{"compound": "Ag2PtO2", "space_group": "Immm", "method": "HSE06+D3", "formation energy from the elements [eV per atom]": -0.1}
{"compound": "PtTe5", "space_group": "P21/m", "method": "r²SCAN", "formation energy from the elements [eV per atom]": -0.1}
{"compound": "NbO3Rb", "space_group": "P4mm", "method": "r2SCAN+rVV10", "formation energy from the elements [eV per atom]": -2.8}
{"compound": "PtSiZn2", "space_group": "I-42d", "method": "r2SCANh", "formation energy from the elements [eV per atom]": 0.1}
{"compound": "F3KOTi", "space_group": "Ama2", "method": "r2SCANh", "formation energy from the elements [eV per atom]": -3.5}
{"compound": "NiSc2Tc", "space_group": "P4/mmm", "method": "r²SCAN", "formation energy from the elements [eV per atom]": -0.3}
{"compound": "Ga3La3PdSi2", "space_group": "P-62m", "method": "r²SCAN", "formation energy from the elements [eV per atom]": -0.9}
{"compound": "As2Hg", "space_group": "P21/c", "method": "r²SCAN", "formation energy from the elements [eV per atom]": 0.0}
{"compound": "Sc3CdN", "space_group": "Pm-3m", "method": "r²SCAN", "formation energy from the elements [eV per atom]": -1.1}
{"compound": "As4CdGa2Sn", "space_group": "I-4", "method": "r2SCAN+rVV10", "formation energy from the elements [eV per atom]": -0.3}
{"compound": "Sb2Te3", "space_group": "Pnma", "method": "r2SCAN+rVV10", "formation energy from the elements [eV per atom]": -0.1, "measured": "Sb2Te3 (rhombohedral, R-3m): formation enthalpy = -56.5 kJ/mol (298 K)"}
{"compound": "CdHg2S4Zn", "space_group": "I-42m", "method": "r2SCAN+rVV10", "formation energy from the elements [eV per atom]": -0.5}
{"compound": "H5LuNiSr", "space_group": "P21/m", "method": "r²SCAN", "formation energy from the elements [eV per atom]": -0.6}
{"compound": "CaLiO", "space_group": "P4/nmm", "method": "r²SCAN", "formation energy from the elements [eV per atom]": -2.1}
{"compound": "GeIr", "space_group": "Pnma", "method": "r²SCAN", "formation energy from the elements [eV per atom]": -0.3, "measured": "formation enthalpy = -66.2 kJ/mol (by direct synthesis calorimetry)"}
{"compound": "AsSe", "space_group": "I4/mmm", "method": "rev-vdW-DF2", "formation energy from the elements [eV per atom]": 0.0, "measured": "As4Se4 (monoclinic, P21/c): formation enthalpy = -154 kJ/mol (298.15 K)"}
{"compound": "TaWC2", "space_group": "P63/mmc", "method": "r²SCAN", "formation energy from the elements [eV per atom]": -0.2}
{"compound": "AlIn4N5", "space_group": "Cmc21", "method": "r2SCAN+rVV10", "formation energy from the elements [eV per atom]": -0.4}
{"compound": "Tb2MgGe2H", "space_group": "P4/mbm", "method": "PBEsol", "formation energy from the elements [eV per atom]": -0.8}
{"compound": "Lu3Sc4MgIr8", "space_group": "Pm-3m", "method": "r²SCAN", "formation energy from the elements [eV per atom]": -1.0}
{"compound": "CrO4V", "space_group": "Pnc2", "method": "r2SCAN+U", "formation energy from the elements [eV per atom]": -2.3}
{"compound": "NpO6W", "space_group": "R-3", "method": "r2SCAN+U", "formation energy from the elements [eV per atom]": -2.6}
{"compound": "Nb6AlAs", "space_group": "Pm-3", "method": "r²SCAN", "formation energy from the elements [eV per atom]": -0.3}
{"compound": "Be2CoFe", "space_group": "I4/mmm", "method": "r²SCAN", "formation energy from the elements [eV per atom]": -0.1}
{"compound": "MgNi3O6", "space_group": "C2/m", "method": "r²SCAN", "formation energy from the elements [eV per atom]": -1.4}
{"compound": "BaIn4Te7", "space_group": "P4/mbm", "method": "r2SCAN+rVV10", "formation energy from the elements [eV per atom]": -0.6}
{"compound": "Cs6In3As5", "space_group": "Cmce", "method": "r2SCAN+rVV10", "formation energy from the elements [eV per atom]": -0.6}
{"compound": "RbS2Tl", "space_group": "I4/mcm", "method": "r²SCAN", "formation energy from the elements [eV per atom]": -0.8}
{"compound": "alpha-O5TiY2", "method": "r2SCAN+rVV10", "formation energy from the elements [eV per atom]": -3.8}
{"compound": "CuHf3ScTe2Zr2", "space_group": "P3121", "method": "r2SCAN+rVV10", "formation energy from the elements [eV per atom]": -0.6}
{"compound": "F2O3Ti2", "space_group": "I41/amd", "method": "r²SCAN", "formation energy from the elements [eV per atom]": -3.4}
{"compound": "AlCaLiMgS4", "space_group": "Pc", "method": "PBEsol", "formation energy from the elements [eV per atom]": -1.5}